Calculated properties

* HgSnMgO3 (Pmm2), at 12 GPa: PBEsol lattice parameter a 3.169 Å, lattice parameter b 14.62 Å, c lattice constant 3.194 Å, crystallographic density Dx 8.787 g/cm^3, average nearest-neighbor distance ⟨dNN⟩ 2.113 Å, average distance from the Hg site to its 5 nearest neighbors 2.284 Å
* Sr3P4 (Fdd2): r2SCAN lattice parameter a 14.33 Å, lattice parameter b 17.43 Å, c lattice constant 5.860 Å, crystallographic density Dx 3.511 g/cm^3, average nearest-neighbor distance ⟨dNN⟩ 2.583 Å; vs experimental value: a = 14.3, b = 17.372, c = 5.839 Å (diffraction, on the paper's own axes)
* TlGeI3 (R3m): r2SCAN lattice parameter a 8.245 Å, c lattice constant 11.13 Å, crystallographic density Dx 5.000 g/cm^3, average nearest-neighbor distance ⟨dNN⟩ 2.891 Å, distance from germanium to the closest atom in its first coordination shell 2.750 Å, longest Ge–neighbour distance in the first coordination sphere 3.326 Å
* rock-salt TiN (Fm-3m), +1.5% uniaxial strain along [111]: PBEsol lattice parameter a 4.215 Å, crystallographic density Dx 5.491 g/cm^3, average nearest-neighbor distance ⟨dNN⟩ 2.107 Å, distance from titanium to the closest atom in its first coordination shell 2.107 Å, longest Ti–neighbour distance in the first coordination sphere 2.107 Å, mean transverse normal strain -0.378 %; vs experimental value: unstrained TiN (B1, Fm-3m): density = 5.39 g/cm³ (298 K, composition about TiN0.97); unstrained TiN (fcc rocksalt, Fm-3m): a = 4.242 Å (ceramic, X-ray diffraction)
* WMoPt2 (Pm): r2SCAN lattice parameter a 5.605 Å, lattice parameter b 4.488 Å, c lattice constant 5.607 Å, crystallographic density Dx 18.13 g/cm^3, average nearest-neighbor distance ⟨dNN⟩ 2.740 Å, β (conventional cell) 119.5 degrees
* BaHfO2F2 (R3m), under 3 GPa: PBE lattice parameter a 3.850 Å, c lattice constant 20.36 Å, crystallographic density Dx 7.354 g/cm^3, average nearest-neighbor distance ⟨dNN⟩ 2.200 Å, distance from fluorine to the closest atom in its first coordination shell 2.219 Å, longest F–neighbour distance in the first coordination sphere 2.882 Å
* ordered Sn0.25Si0.75O2 (C2/m), (100) in-plane biaxial strain of -0.5%: r2SCAN lattice parameter a 8.602 Å, lattice parameter b 5.637 Å, c lattice constant 4.325 Å, crystallographic density Dx 5.243 g/cm^3, average nearest-neighbor distance ⟨dNN⟩ 1.798 Å, distance from silicon to the closest atom in its first coordination shell 1.756 Å
* ordered Hf0.5Zr0.5O2 (Pmmn), under 8 GPa: PBEsol lattice parameter a 3.534 Å, lattice parameter b 3.534 Å, c lattice constant 10.13 Å, crystallographic density Dx 8.761 g/cm^3, average nearest-neighbor distance ⟨dNN⟩ 2.065 Å, average distance from the Zr site to its 4 nearest neighbors 2.071 Å
* Ta3VO10 (Pm), under uniaxial strain of +2% in the [100] direction: r2SCAN lattice parameter a 3.974 Å, lattice parameter b 3.784 Å, c lattice constant 12.64 Å, crystallographic density Dx 6.587 g/cm^3, average nearest-neighbor distance ⟨dNN⟩ 1.834 Å, distance from vanadium to the closest atom in its first coordination shell 1.599 Å
* HfPtS4 (P2/m), +1% biaxial strain in the (100) plane: PBE+D3(BJ) lattice parameter a 5.572 Å, lattice parameter b 3.632 Å, c lattice constant 5.942 Å, crystallographic density Dx 6.935 g/cm^3, average nearest-neighbor distance ⟨dNN⟩ 2.450 Å, distance from sulfur to the closest atom in its first coordination shell 2.424 Å
* Na2Li3MnO4 (Aea2): PBE+U lattice parameter a 4.930 Å, lattice parameter b 9.290 Å, c lattice constant 10.41 Å
* Zr5TiN6 (Pmmm): r2SCAN lattice parameter a 3.205 Å, lattice parameter b 4.543 Å, c lattice constant 9.636 Å, crystallographic density Dx 6.959 g/cm^3, average nearest-neighbor distance ⟨dNN⟩ 2.248 Å, distance from zirconium to the closest atom in its first coordination shell 2.236 Å